With DFT (r2SCAN), we obtain for Cu₂SiO₃ in C2, monoclinic a computed lowest direct bandgap of 1.21 eV. Calculations on Mn4CN in I-4m2 with r2SCAN+rVV10 yield a magnetic moment of 0.03 μ_B/atom. Calculations on SnSbTe in P3̄m1, trigonal with r2SCAN+rVV10 yield a magnetic moment of 0.00 μ_B/atom. Calculations on Cr₃O₈ in P3̄, trigonal (double counting: following, bands: r2scan, kelvin: 600) with r2SCAN+DMFT at 600 K, paramagnetic yield an Eg (DMFT, paramagnetic) of 0.0 eV, a maximum persistent local magnetic moment along one axis in the paramagnetic state (DMFT) of 1.83 μB and a maximum instantaneous local moment along a single axis (DMFT) of 2.25 μB. With DFT (PBEsol), we obtain for the (210) surface of Nb4MoAs4 in I4/m an electron work function of 3.97 eV. With DFT (r2SCAN), we obtain for Nb₄ReZnSi₉ in C2, monoclinic a magnetic moment of 0.00 μ_B/atom. Calculations on corundum (aluminum oxide) with DFT (r2SCAN) yield a shear strain at peak stress of 20 % and an ideal shear strength on the (001) plane along the a axis of 18.1 GPa. With DFT (r2SCAN), we obtain for BaScCo₃ in P4/nmm, tetragonal a largest site-resolved magnetic moment of 1.95 μB, a spontaneous magnetization of 0.40 T, a magnitude of the spin polarization at the Fermi level of 57 % and a lowest energy among non-FM spin configurations, referenced to FM of 13 meV per magnetic atom. With r2SCAN+U, we obtain for Fe₂MoO₆ in P4̄2₁m, tetragonal a formation enthalpy of -1.75 eV per atom. With DFT (r2SCAN), we obtain for KAuO2 in Cmce a mass per unit volume of 6.75 g/cm3, a formation energy ΔEcp relative to the most competing phases of -122 meV per atom and a cohesive energy of 3.41 eV per atom. In experiments on KAuO2 (Pmmm), the density is 7.06 g/cm³ (X-ray powder diffraction). With r2SCAN+rVV10, we obtain for Sr₃B₁₄F₆ in Cmcm, orthorhombic a mean atomic volume of 10.9 Å3/atom. With DFT (r2SCAN), we obtain for FeGe in F-43m (no spin) a formation enthalpy of 1.17 eV per atom. With DFT (r2SCAN), we obtain for NaCa2Se in R-3m a mean atomic volume of 35.1 Å3/atom. Calculations on CoSbO₃ in Pbcm, orthorhombic with r2SCAN+U+rVV10 yield a formation enthalpy of -1.46 eV per atom. With r2SCAN+rVV10, we obtain for Nb2OTe2 in P2/m a formation enthalpy of -1.16 eV per atom. With DFT (r2SCAN), we obtain for MgGa2O2 in Cm a mass per unit volume of 5.12 g/cm3, a formation energy ΔEcp relative to the most competing phases of 62 meV per atom, a cohesive energy of 4.46 eV per atom and an electronic density of states at the Fermi level N(EF) of 0.08 per eV per atom. With DFT (r2SCAN), we obtain for GaTa3N6 in P21/m a computed lowest direct bandgap of 1.66 eV. With DFT (r2SCAN), we obtain for Sr₂Al₂Se₅ in Pbca, orthorhombic a mass per unit volume of 4.29 g/cm3 and a cohesive energy of 4.26 eV per atom. With r2SCAN+U, we obtain for IrVO₃ in P2₁, monoclinic a mass per unit volume of 9.04 g/cm3, a formation energy ΔEcp relative to the most competing phases of 100 meV per atom and an electronic density of states at the Fermi level N(EF) of 0.25 per eV per atom. Calculations on Ti₃Pt₅ in P4₂/mmc, tetragonal with the learned potential PET-MAD, at its own relaxed structure and not DFT's yield a volume after relaxation with a machine learning potential of 15.30 Å3/atom, a MLIP formation energy (MLIP-relaxed structures) of -0.946 eV per atom and a ΔE_MLIP vs. competing phases (all phases MLIP-relaxed) of 75 meV per atom. In the lab, Ti3Pt5 (Ibam) shows a volume of 15.21 Å³/atom (diffraction). With r2SCAN+rVV10, we obtain for Mn2Sn in Fm-3m a computed bandgap energy of 0.25 eV. Calculations on YSc2Ge in P4/mmm with DFT (r2SCAN) yield a mean atomic volume of 23.6 Å3/atom. With DFT (r2SCAN), we obtain for FeAlB in I4₁/amd, tetragonal a largest site-resolved magnetic moment of 1.57 μB, a spontaneous magnetization of 0.58 T, a magnitude of the spin polarization at the Fermi level of 22 % and a lowest energy among non-FM spin configurations, referenced to FM of 45 meV per magnetic atom. Calculations on Li₂V(PO₄)F₂ in Pna2₁, orthorhombic with r2SCAN+U yield a mass per unit volume of 3.16 g/cm3 and a formation energy ΔEcp relative to the most competing phases of 25 meV per atom. With r2SCAN+U, we obtain for CuGaO(AsO4) in Pnma a largest site-resolved magnetic moment of 0.72 μB, a spontaneous magnetization of 0.00 T and a lowest energy among non-FM spin configurations, referenced to FM of -1.7 meV per magnetic atom. With r2SCAN+U, we obtain for InVO₃ in C2, monoclinic a largest site-resolved magnetic moment of 1.56 μB, a spontaneous magnetization of 0.00 T and a lowest energy among non-FM spin configurations, referenced to FM of -3 meV per magnetic atom. Calculations on Nd₂Tb₄O₈(O₂) in P2₁/c, monoclinic with r2SCAN+rVV10 yield a formation enthalpy of -3.59 eV per atom. Calculations on Ni₂Rh₂O₅ in R3̄m, rhombohedral with r2SCAN+U yield a largest site-resolved magnetic moment of 1.66 μB, a spontaneous magnetization of 0.00 T and a lowest energy among non-FM spin configurations, referenced to FM of -50 meV per magnetic atom. Calculations on ZrWSe₄ in P312, trigonal with r2SCAN+rVV10 (remark: without spin-orbit coupling) yield a computed bandgap energy of 0.23 eV. Calculations on CoMo₃S₄ in P1̄, triclinic with DFT (PBEsol) yield a mass per unit volume of 6.21 g/cm3, a formation energy ΔEcp relative to the most competing phases of 98 meV per atom and an electronic density of states at the Fermi level N(EF) of 0.44 per eV per atom. With DFT (r2SCAN), we obtain for Ir2O3 in Imma a formation enthalpy of -0.46 eV per atom. With DFT (r2SCAN), we obtain for TaMoMn₂ in Fm3̄m, cubic a magnetic moment of 0.00 μ_B/atom.